Calculated properties

We ran BEEF-vdW on BaCa2Sn4 (space group Immm) and found that its energy of formation is -0.6 eV per atom. We ran WC on As1 Rh2 Si1 (space group Pmc2_1, No. 26) (remark: doubtful: it includes the strain energy of another functional's geometry) and found that its energy of formation is -0.6 eV per atom. When Ag1 Ga1 Se1 Te1 (space group R3m, No. 160) is calculated with PET-OMat-S (machine-learned potential) (remark: doubtful: it includes the strain energy of another functional's geometry), the energy of formation is 0.0 eV per atom. We ran SG4 on As3 B3 In2 Sb2 (space group Imm2, No. 44) (remark: doubtful: it includes the strain energy of another functional's geometry) and found that its energy of formation is 0.3 eV per atom. When Ca1 O3 Zr1 (space group R-3c, No. 167) is calculated with LAK (remark: doubtful: it includes the strain energy of another functional's geometry), the energy of formation is -3.6 eV per atom. In the lab, Ca1 O3 Zr1 (Pnma) shows a formation enthalpy of -1767 kJ/mol, or -3.662 eV/atom (298 K, Kubaschewski's thermochemical tables). When TaNbInGe (space group P-3m1) is calculated with DFT (LDA) (remark: doubtful: it includes the strain energy of another functional's geometry), the energy of formation is 0.1 eV per atom. When HfZr2NiSi4 (space group Pm) is calculated with LAK (remark: doubtful: it includes the strain energy of another functional's geometry), the energy of formation is -0.5 eV per atom. We ran DFT-r2SCAN on Au1 Ga2 Pd1 Zr2 (space group P-3m1, No. 164) (P-3m1 ordering, 38% unlike pairs) (remark: doubtful: it includes the strain energy of another functional's geometry) and found that its energy of formation is -0.7 eV per atom. We ran DFT-PBEsol on Al2 Ga2 N3 P1 (space group Cm, No. 8) and found that its energy of formation is -0.7 eV per atom. We ran PET-MAD-S 1.6 (machine-learned potential) on Ag5Zn2 (space group P-1) and found that its energy of formation is 0.0 eV per atom. When PtPd6Au (space group P4/mmm) is calculated with DFT-HSE06 (remark: doubtful: it includes the strain energy of another functional's geometry), the energy of formation is 0.0 eV per atom. We ran OFR2 on Ni3 V1 (space group P6_3/mmc, No. 194) (remark: doubtful: it includes the strain energy of another functional's geometry) and found that its energy of formation is -0.2 eV per atom.